First-principles data

At the rVV10 level, calcite (calcium carbonate) shows an elastic constant C33 of 87.5 GPa, an elastic constant C44 of 35.6 GPa and an elastic constant C66 of 46.8 GPa. Experiment gives it a C33 of 80.1 GPa (calcite, single crystal, 298 K), a C44 of 33.5 GPa (calcite) and a C66 of 46 GPa (Brillouin scattering).

According to vdW-DF2, tetragonal BaTiO3 in P4mm has a volume of 14.2 Å³/atom. In experiments on it, the volume is 12.86 Å³/atom (diffraction).